Calculations on Li4Zr2SiGeO10 (space group P-4m2) with DFT-PBE yield a V/N of 11.6 Å^3/atom. Calculations on CdHgSeTe (space group R3m) with DFT (r2SCAN) yield a density of 6.690 g/cc, an average nearest-neighbour interatomic distance of 2.721 Å, an a-axis lattice constant of 4.504 Å, a unit cell dimension c of 22.02 Å and an avg. NN distance at the Hg site (4 neighbors) of 2.774 Å. Calculations on Ir5CoAl6 (space group Cmmm) with DFT-PBEsol yield a calculated E_gap of 0.00 eV. With DFT (r2SCAN), we obtain for tetragonal AlSnTe2 (space group P4/mmm, #123) an electronic DOS in a window of about ±0.2 eV centered on the Fermi energy of 0.385 states/eV per atom and a ⟨vF⟩ of 6.435 10⁵ m/s. Calculations on hexagonal Ti6VSiC4 (space group P-6m2, #187) with DFT-PBEsol yield a formation energy from the elements of -0.72 eV per atom. Calculations on YTaO4 (space group P-4m2) with rSCAN (remark: doubtful: it includes the strain energy of another functional's geometry) yield a formation energy from the elements of -3.38 eV per atom. Experimentally, YTaO4 (M' monoclinic, P2/c) has a formation enthalpy of -2067 kJ/mol (powder, 298 K, oxide melt solution calorimetry with literature oxide enthalpies). With PBE+U, we obtain for cubic HgMn5O8 (space group F-43m, #216) a V/N of 12.3 Å^3/atom. With DFT-PBE, we obtain for rhombohedral Mg2Zn3O5 (space group R-3m, #166) (under an applied pressure of 9 GPa) a relative volume variation of -4.911 %. Calculations on Ga2BP3 (space group Imm2) (at 20 GPa) with PET-MAD-S 1.6 (machine-learned potential) yield a V/N of 14.7 Å^3/atom. With DFT-PBEsol, we obtain for InGa4As5 (space group R3m) an a-axis lattice constant of 4.061 Å, a unit cell dimension c of 49.87 Å, a density of 5.373 g/cc, an average nearest-neighbour interatomic distance of 2.464 Å, a min. In–1NN distance of 2.561 Å and a distance from In to its farthest first-shell neighbor of 2.626 Å. With optB88-vdW, we obtain for orthorhombic HfSiO4 (space group Cmmm, #65) a calculated Eg^dir of 1.955 eV. Calculations on trigonal MoIr (space group P-3m1, #164) with optB88-vdW yield a calculated E_gap of 0.00 eV. Experimentally, MoIr (Pmma) has a band gap of 0 eV (a metal, no gap). Calculations on cubic Ga4AsN3 (space group P-43m, #215) with DFT-PBEsol yield a V/N of 13.8 Å^3/atom. Calculations on monoclinic Co3Pt2Ni3 (space group Pm, #6) (under uniaxial strain of +1.5% in the [010] direction) with revPBE yield an electronic DOS in a window of about ±0.2 eV centered on the Fermi energy of 1.145 states/eV per atom, an electron spin polarization in an energy window around EF of -71.16 % and a largest on-site spin moment of 1.830 μ_B. With DFT (r2SCAN), we obtain for hexagonal Ru9Rh (space group P-6m2, #187) ((0001) in-plane biaxial strain of +1.2%) a strain component in the direction normal to (0001) of -0.683 %. Calculations on HgZn3S4 (space group P-4m2) (-1.2% biaxial strain in the (001) plane) with HSE06@PBE yield a calculated E_gap of 2.26 eV. With DFT-PBEsol, we obtain for PbSrTiSnO6 (space group P4/mmm) (on the lattice of PbSrZrSnO6) a me* of 0.32 m0. Calculations on tetragonal TaHfC2 (space group P4/mmm, #123) (cell parameters taken from TaNbC2) with DFT-PBEsol (remark: without LO-TO splitting) yield a highest phonon wavenumber at q = 0 (without LO–TO splitting) of 674 cm-1. Calculations on tetragonal LaAl4 (space group I4/mmm, #139) with DFT-PBE yield an electronic DOS in a window of about ±0.2 eV centered on the Fermi energy of 0.506 states/eV per atom. With DFT (LDA), we obtain for monoclinic PtCu3Sn4 (space group P2/m, #10) ((010) in-plane biaxial strain of -2%) an average of the two in-plane principal stresses (tension taken as positive) of -3.365 GPa. With hybrid DFT (HSE06), we obtain for tetragonal Sr2ZrSnO6 (space group P4/m, #83) a calculated E_gap of 5.10 eV. With DFT-PBEsol, we obtain for TaSi3C4 (space group Pm) an electronic DOS in a window of about ±0.2 eV centered on the Fermi energy of 0.224 states/eV per atom. Calculations on a two-dimensional crystal of Al2TeSe with DFT-PBEsol (remark: doubtful) yield an ionization potential (IP) of 5.21 eV. With GFN1-xTB (tight binding), we obtain for hexagonal BP (space group P-6m2, #187) a V/N of 11.0 Å^3/atom. Experiment gives BP (F-43m) a volume of 11.77 Å³/atom (diffraction).